Li1 O3 Sb1 (R-3) by r2SCAN+D4 => CBM effective mass 0.45 m_0
Cu1 O4 Pr2 (I4/mmm) by DFT-PBEsol => atomic volume 12.8 Å³/atom; vs measured: volume 13.69 Å³/atom (diffraction)
tetragonal BaTiO3 (P4mm), at 5 GPa by rigid-ion Morse (force field) (remark: doubtful; without LO-TO splitting) => highest phonon wavenumber at q = 0 (without LO–TO splitting) 669 cm-1; vs measured: BaTiO3 (P4mm) at ambient pressure: highest zone-centre phonon 519 cm⁻¹ (polycrystal, Raman)
Mo2SbS2 (P21/m), -2% uniaxial strain along [001] by PET-OMAD-S (machine-learned potential) => atomic volume 18.2 Å³/atom; vs measured: unstrained Mo2SbS2 (P21/m): volume 18.68 Å³/atom (diffraction)